Calculated properties

| compound | symmetry | system | functional | remark | result | observed |
|---|---|---|---|---|---|---|
| β′-CuZn | - | -1% biaxial strain in the (111) plane | DFT-PBE | - | density of electronic states g(E) within roughly 0.2 eV on either side of the Fermi level 0.251 states/eV per atom; average electron speed at the Fermi level 13.38 10⁵ m/s; direction-averaged Drude plasma frequency 9.603 eV; intraband plasma energy for polarisation parallel to the basal plane 9.592 eV; c-axis unscreened plasma energy 9.627 eV; direction-averaged ρλ 7.240 10⁻¹⁶ Ω m² | - |
| body-centered cubic Li | - | -0.8% biaxial strain in the (001) plane | WC | - | density of electronic states g(E) within roughly 0.2 eV on either side of the Fermi level 0.479 states/eV per atom; average electron speed at the Fermi level 8.414 10⁵ m/s; direction-averaged Drude plasma frequency 6.728 eV; intraband plasma energy for polarisation parallel to the basal plane 6.736 eV; c-axis unscreened plasma energy 6.713 eV; direction-averaged ρλ 9.433 10⁻¹⁶ Ω m² | unstrained Li (Im-3m): plasma energy = 6.4 eV (by fitting optical data), plasma energy = 6.4 eV (Drude fit to optical data) |
| IrCu intermetallic | #187 | - | DFT-PBE | - | density of electronic states g(E) within roughly 0.2 eV on either side of the Fermi level 1.237 states/eV per atom; average electron speed at the Fermi level 2.928 10⁵ m/s; shear modulus (VRH average) 84.63 GPa; Hill-averaged Young's modulus 226.6 GPa; elastic constant C11 418.4 GPa; elastic constant C12 200.0 GPa | - |
| ordered AgIn0.5Ga0.5 | #123 | on the lattice of Ag2InSn | DFT-r2SCAN | - | density of electronic states g(E) within roughly 0.2 eV on either side of the Fermi level 0.344 states/eV per atom; average electron speed at the Fermi level 11.75 10⁵ m/s; direction-averaged Drude plasma frequency 8.528 eV; intraband plasma energy for polarisation parallel to the basal plane 8.724 eV; c-axis unscreened plasma energy 8.122 eV; direction-averaged ρλ 9.018 10⁻¹⁶ Ω m² | - |
| AlB2-type VB2 | - | at 10 GPa | DFT-r2SCAN | - | density of electronic states g(E) within roughly 0.2 eV on either side of the Fermi level 0.361 states/eV per atom; average electron speed at the Fermi level 5.347 10⁵ m/s | - |
| Zr3Sn intermetallic | #223 | on the lattice of Nb3Sn | DFT-r2SCAN | - | density of electronic states g(E) within roughly 0.2 eV on either side of the Fermi level 1.111 states/eV per atom | - |
| TiRh3 intermetallic | #221 | - | PW91 | - | density of electronic states g(E) within roughly 0.2 eV on either side of the Fermi level 0.922 states/eV per atom; average electron speed at the Fermi level 4.030 10⁵ m/s | - |
| WV2 intermetallic | #227 | - | DFT-r2SCAN | - | density of electronic states g(E) within roughly 0.2 eV on either side of the Fermi level 0.502 states/eV per atom; shear modulus (VRH average) 100.6 GPa; Hill-averaged Young's modulus 265.9 GPa; elastic constant C11 390.8 GPa; elastic constant C12 177.0 GPa; elastic constant C44 96.63 GPa | - |
| ordered PtGe0.5Si0.5 | #123 | on the lattice of Ru2GeSi | DFT (LDA) | - | density of electronic states g(E) within roughly 0.2 eV on either side of the Fermi level 0.281 states/eV per atom; average electron speed at the Fermi level 10.08 10⁵ m/s | - |
| copper nickel silicide (CuNi2Si) | #225 | - | r2SCAN+rVV10 | - | density of electronic states g(E) within roughly 0.2 eV on either side of the Fermi level 0.496 states/eV per atom; average electron speed at the Fermi level 6.330 10⁵ m/s | - |
| 4H-Ag | #194 | -4.5% biaxial strain in the (0001) plane, other dimensions held | DFT-r2SCAN | - | density of electronic states g(E) within roughly 0.2 eV on either side of the Fermi level 0.250 states/eV per atom; average electron speed at the Fermi level 14.80 10⁵ m/s; direction-averaged Drude plasma frequency 9.542 eV; intraband plasma energy for polarisation parallel to the basal plane 9.616 eV; c-axis unscreened plasma energy 9.392 eV; direction-averaged ρλ 8.154 10⁻¹⁶ Ω m² | unstrained Ag (Fm-3m): plasma energy = 9.2 eV (Drude fit with constant interband permittivity), plasma energy = 9.1 eV (300 K, infrared Drude fit); unstrained Ag (phase not stated): plasma energy = 9.01 eV (Drude fit to measurements, epsilon infinity taken as 1) |
| PtAu intermetallic | #123 | - | DFT (LDA) | - | density of electronic states g(E) within roughly 0.2 eV on either side of the Fermi level 0.803 states/eV per atom; average electron speed at the Fermi level 5.186 10⁵ m/s; direction-averaged Drude plasma frequency 7.121 eV; intraband plasma energy for polarisation parallel to the basal plane 7.325 eV; c-axis unscreened plasma energy 6.695 eV; direction-averaged ρλ 7.064 10⁻¹⁶ Ω m² | - |
| Heusler ScNi2Sn | #225 | - | DFT-PBEsol | - | density of electronic states g(E) within roughly 0.2 eV on either side of the Fermi level 0.634 states/eV per atom; average electron speed at the Fermi level 3.759 10⁵ m/s; shear modulus (VRH average) 57.69 GPa; Hill-averaged Young's modulus 152.7 GPa; elastic constant C11 190.4 GPa; elastic constant C12 120.6 GPa | - |
| magnesium nickel boride (Mg2Ni3B) | #166 | on the lattice of Mg2Ni3P | DFT-r2SCAN | - | density of electronic states g(E) within roughly 0.2 eV on either side of the Fermi level 0.490 states/eV per atom; direction-averaged Drude plasma frequency 3.725 eV; intraband plasma energy for polarisation parallel to the basal plane 2.953 eV; c-axis unscreened plasma energy 4.918 eV; direction-averaged ρλ 14.93 10⁻¹⁶ Ω m²; product of resistivity and electron mean free path in the ab plane 22.21 10⁻¹⁶ Ω m² | - |
| NiAs-type NiTe | - | - | DFT-PBE | - | density of electronic states g(E) within roughly 0.2 eV on either side of the Fermi level 0.633 states/eV per atom; average electron speed at the Fermi level 4.742 10⁵ m/s | - |
| tungsten vanadium carbide (WVC2) | #187 | - | DFT-PBE | - | density of electronic states g(E) within roughly 0.2 eV on either side of the Fermi level 0.696 states/eV per atom; average electron speed at the Fermi level 2.559 10⁵ m/s | - |
| hcp Re | P63/mmc | -3% biaxial strain in the (10-10) plane | LDA+SOC | - | density of electronic states g(E) within roughly 0.2 eV on either side of the Fermi level 0.831 states/eV per atom | - |
| hexagonal close-packed Lu | - | - | PBE+SOC | - | density of electronic states g(E) within roughly 0.2 eV on either side of the Fermi level 1.606 states/eV per atom; average electron speed at the Fermi level 3.174 10⁵ m/s | - |
| B2 LaMg | - | - | LDA (VWN) | - | density of electronic states g(E) within roughly 0.2 eV on either side of the Fermi level 1.078 states/eV per atom; average electron speed at the Fermi level 3.349 10⁵ m/s | - |
| Al2PSb | R3m | on the lattice of Al2PAs | DFT-PBEsol | - | density of electronic states g(E) within roughly 0.2 eV on either side of the Fermi level 0.090 states/eV per atom | - |
| NbW2 | P-3m1 | - | DFT (LDA) | - | density of electronic states g(E) within roughly 0.2 eV on either side of the Fermi level 0.446 states/eV per atom; average electron speed at the Fermi level 8.086 10⁵ m/s | - |
| B2 HfRu | #221 | on the lattice of LuRu | DFT (LDA) | - | density of electronic states g(E) within roughly 0.2 eV on either side of the Fermi level 0.235 states/eV per atom; average electron speed at the Fermi level 5.869 10⁵ m/s | - |
| YGa2 intermetallic | #191 | - | DFT-PBE | - | density of electronic states g(E) within roughly 0.2 eV on either side of the Fermi level 0.432 states/eV per atom; average electron speed at the Fermi level 6.258 10⁵ m/s | - |
| titanium zirconium carbide (Ti2ZrC3) | #139 | - | DFT-r2SCAN | - | density of electronic states g(E) within roughly 0.2 eV on either side of the Fermi level 0.122 states/eV per atom | - |
| LaRu2Si2 | I4/mmm | - | WC | - | density of electronic states g(E) within roughly 0.2 eV on either side of the Fermi level 0.435 states/eV per atom | - |
| hexagonal close-packed K | - | - | PBE+D4 | doubtful: the cell may not be fully relaxed | density of electronic states g(E) within roughly 0.2 eV on either side of the Fermi level 0.752 states/eV per atom; average electron speed at the Fermi level 7.889 10⁵ m/s; direction-averaged Drude plasma frequency 4.195 eV; intraband plasma energy for polarisation parallel to the basal plane 4.197 eV; c-axis unscreened plasma energy 4.192 eV; direction-averaged ρλ 22.05 10⁻¹⁶ Ω m² | K (Im-3m): plasma energy = 3.9 eV, plasma energy = 3.84 eV (300 K, extrapolated from infrared, Drude fit from infrared) |
| marcasite FeTe2 | Pnnm | - | DFT (LDA) | doubtful | density of electronic states g(E) within roughly 0.2 eV on either side of the Fermi level 0.129 states/eV per atom | - |
| L10 TiGa | #123 | - | DFT-PBE | - | density of electronic states g(E) within roughly 0.2 eV on either side of the Fermi level 0.731 states/eV per atom; average electron speed at the Fermi level 4.136 10⁵ m/s; direction-averaged Drude plasma frequency 4.867 eV; intraband plasma energy for polarisation parallel to the basal plane 5.160 eV; c-axis unscreened plasma energy 4.222 eV; direction-averaged ρλ 9.608 10⁻¹⁶ Ω m² | - |
| TaNbP2 | P4/mmm | - | BLYP | - | density of electronic states g(E) within roughly 0.2 eV on either side of the Fermi level 0.737 states/eV per atom | - |
| TaRuRhAl | P4mm | - | DFT-PBE | - | density of electronic states g(E) within roughly 0.2 eV on either side of the Fermi level 0.598 states/eV per atom; average electron speed at the Fermi level 4.322 10⁵ m/s | - |
| B2 ScAg | #221 | - | DFT (LDA) | - | density of electronic states g(E) within roughly 0.2 eV on either side of the Fermi level 0.826 states/eV per atom; average electron speed at the Fermi level 4.454 10⁵ m/s; direction-averaged Drude plasma frequency 5.036 eV; direction-averaged ρλ 10.20 10⁻¹⁶ Ω m² | - |
| NbCo2Al intermetallic | #123 | - | DFT-PBEsol | - | density of electronic states g(E) within roughly 0.2 eV on either side of the Fermi level 0.723 states/eV per atom; average electron speed at the Fermi level 3.836 10⁵ m/s; shear modulus (VRH average) 100.2 GPa; Hill-averaged Young's modulus 259.4 GPa; elastic constant C11 334.8 GPa; elastic constant C12 135.7 GPa | - |